Calculated properties

DFT-PBE predicts that S2 Sc1 Tl1 (P6_3/mmc) ((10-10) biaxial strain, ε = -1.2%) has a lattice constant c of 14.83 Å, a density of 5.621 g/cm³, a mean distance to the nearest neighbour of 2.743 Å, a shortest distance from Tl to its first shell of neighbours of 3.173 Å, a longest distance from Tl to its first shell of neighbours of 3.185 Å and a strain normal to the (10-10) plane of 0.812 %. In experiments on unstrained S2 Sc1 Tl1 (P63/mmc), a = 3.761, c = 14.942 Å (powder).
rev-vdW-DF2 predicts that NbWSe2Te2 (P-6m2) (-0.5% uniaxial strain along [11-20]) has a lattice constant c of 13.33 Å, a density of 8.161 g/cm³, a mean distance to the nearest neighbour of 2.671 Å, a shortest distance from Te to its first shell of neighbours of 2.729 Å, a longest distance from Te to its first shell of neighbours of 2.732 Å and a mean transverse strain of 0.115 %.
DFT-PBE predicts that Cu1 N2 Rb1 Sc1 (P-4m2) (under uniaxial strain of +1% in the [100] direction) has a lattice constant c of 6.412 Å, a density of 3.836 g/cm³, a mean distance to the nearest neighbour of 2.277 Å, a shortest distance from N to its first shell of neighbours of 2.074 Å, a longest distance from N to its first shell of neighbours of 2.138 Å and a mean transverse strain of -0.410 %.
PBE+D3(BJ) gives Bi1 Sb3 Te6 (R3m) ((010) biaxial strain, ε = +3%) a lattice constant c of 61.64 Å, a density of 6.677 g/cm³, a mean distance to the nearest neighbour of 3.053 Å, a shortest distance from Bi to its first shell of neighbours of 3.062 Å and a longest distance from Bi to its first shell of neighbours of 3.278 Å.
DFT-PBEsol gives Cd1 Hg1 S5 Zn3 (R3m) ((11-20) biaxial strain, ε = -0.75%) a lattice constant c of 48.30 Å, a density of 5.215 g/cm³, a mean distance to the nearest neighbour of 2.365 Å, a shortest distance from Zn to its first shell of neighbours of 2.305 Å, a longest distance from Zn to its first shell of neighbours of 2.367 Å and a strain normal to the (11-20) plane of 0.780 %.
DFT-r2SCAN gives PbFCl-type BaFBr (remark: doubtful) a lattice constant c of 7.457 Å. Experimentally, it has a = 4.503, c = 7.435 Å (PbFCl type).
DFT-PBEsol gives tetragonal PbTiO3 (P4mm) (-0.75% biaxial strain in the (100) plane) a lattice constant c of 4.178 Å, a density of 8.041 g/cm³, a mean distance to the nearest neighbour of 1.996 Å, a shortest distance from Ti to its first shell of neighbours of 1.777 Å and a longest distance from Ti to its first shell of neighbours of 1.977 Å. In the lab, unstrained PbTiO3 (tetragonal perovskite type, P4mm) shows a = 3.896, c = 4.136 Å. In the lab, unstrained PbTiO3 (tetragonal, P4mm) shows a density of 7.999 g/cm³ (single crystal).
DFT-PBE gives Pb1 Se5 Sn4 (I4/mmm) (under uniaxial strain of +2.4% in the [100] direction) a lattice constant c of 30.43 Å, a density of 6.281 g/cm³, a mean distance to the nearest neighbour of 3.007 Å, a shortest distance from Se to its first shell of neighbours of 2.986 Å, a longest distance from Se to its first shell of neighbours of 3.105 Å and a mean transverse strain of -0.774 %.
PBE+D3(BJ) predicts that Ga1 In1 Se1 Te1 (P-6m2) (under uniaxial strain of +1.2% in the [11-20] direction) has a lattice constant c of 16.63 Å, a density of 5.457 g/cm³, a mean distance to the nearest neighbour of 2.647 Å, a shortest distance from Se to its first shell of neighbours of 2.558 Å, a longest distance from Se to its first shell of neighbours of 2.571 Å and a mean transverse strain of -0.301 %.
DFT-r2SCAN gives Rh2 Si2 Th1 (I4/mmm) ((100) biaxial strain, ε = +2.4%) a lattice constant c of 10.36 Å, a density of 9.373 g/cm³, a mean distance to the nearest neighbour of 2.561 Å, a shortest distance from Si to its first shell of neighbours of 2.407 Å, a longest distance from Si to its first shell of neighbours of 2.555 Å and a strain normal to the (100) plane of -2.084 %.
DFT-PBE gives Cs2Cd2Cl3Br3 (P-6m2) (+3% biaxial strain in the (10-10) plane) a lattice constant c of 6.965 Å, a density of 3.800 g/cm³, a mean distance to the nearest neighbour of 2.950 Å, a shortest distance from Cl to its first shell of neighbours of 2.673 Å, a longest distance from Cl to its first shell of neighbours of 2.688 Å and a strain normal to the (10-10) plane of -1.756 %.
DFT-PBEsol gives C14 ScFe2 (non-spin-polarized) (remark: doubtful) a lattice constant c of 7.954 Å. Experiment gives ScFe2 (C14 MgZn2 type, P63/mmc) a = 4.953, c = 8.093 Å (polycrystal, X-ray diffraction).
DFT-PBEsol gives La1 Y2 (P-6m2) (under uniaxial strain of -1.2% in the [11-20] direction) a lattice constant c of 17.28 Å, a density of 5.449 g/cm³, a mean distance to the nearest neighbour of 3.516 Å, a shortest distance from Y to its first shell of neighbours of 3.466 Å, a longest distance from Y to its first shell of neighbours of 3.605 Å and a mean transverse strain of 0.298 %.
DFT-r2SCAN gives C1 Ge2 Si1 (P-4m2) ((100) biaxial strain, ε = -2%) a lattice constant c of 5.045 Å, a density of 4.832 g/cm³, a mean distance to the nearest neighbour of 2.123 Å, a shortest distance from Ge to its first shell of neighbours of 2.055 Å, a longest distance from Ge to its first shell of neighbours of 2.304 Å and a strain normal to the (100) plane of 1.108 %.
DFT-PBEsol predicts that Al1 Co1 Fe2 (P4/mmm) (remark: doubtful) has a lattice constant c of 6.213 Å.
DFT-PBEsol gives HgBa2Ca2Cu3O8 (P4/mmm) (-1.5% biaxial strain in the (100) plane) a lattice constant c of 15.72 Å, a density of 6.291 g/cm³, a mean distance to the nearest neighbour of 2.085 Å, a shortest distance from Ba to its first shell of neighbours of 2.690 Å, a longest distance from Ba to its first shell of neighbours of 2.848 Å and a strain normal to the (100) plane of 0.983 %. Experimentally, unstrained HgBa2Ca2Cu3O8 (HBCCO-1223, P4/mmm) has a = 3.85, c = 15.816 Å (298 K, partly Tl-substituted, excess oxygen, neutron diffraction).